Simulation summary

Formula  Symmetry  System  Functional  Remark  Result  experiment
ordered Cd₀.₂₅Zn₀.₇₅O  R3m  at 3 GPa  PBEsol  without LO-TO splitting  ω_max(Γ) 578 1/cm  -
PtBiIn₃  Cm  -  PBEsol  -  N(E) within ~0.4 eV of E_F 0.433 states/eV per atom; maximum phonon frequency at Γ (simulation cell) 157.7 1/cm  -
PbRh₂Y₂Si  Imma  -  HSE03  -  volume per atom 21.0 Å³ per atom  -
ordered Zr₀.₅Ti₀.₅C  P4/mmm  -  PBEsol  -  theoretical bandgap energy 0.00 eV  -
Al2S2Se  I41md  on the lattice of Ga2S2Se  PBEsol  -  theoretical bandgap energy 2.74 eV  -
PbZrO₄  I4₁md  -  PBEsol  -  Debye temperature derived from elastic moduli 419.7 K  -
InMnCo₂  Fm3̄m  -  r²SCAN  -  lowest ω_opt(Γ) (< 0 if imaginary) 172.2 1/cm  -
ReK₂RbO₄  I4̄  +0.8% isotropic strain within the (001) plane  HSE06  -  lowest ω_opt(Γ) (< 0 if imaginary) 72.34 1/cm  -
PbSrNa₂Br₆  R3  -  TASK  -  conduction-band effective mass 2.30 mₑ  -
AlB₂Sb₃  P3m1  -  PET-MAD-S 1.6 (machine-learned potential)  -  lowest ω_opt(Γ) (< 0 if imaginary) 58.61 1/cm  -
Ga₂Mn₂S₅  P3̄m1  -  rVV10  not the ground state; doubtful  N(E) within ~0.2 eV of E_F 0.277 states/eV per atom  -
KIO3  P63  -  PBEsol  -  volume per atom 24.4 Å³ per atom  KIO3 (P1): volume = 17.78 Å³/atom (diffraction)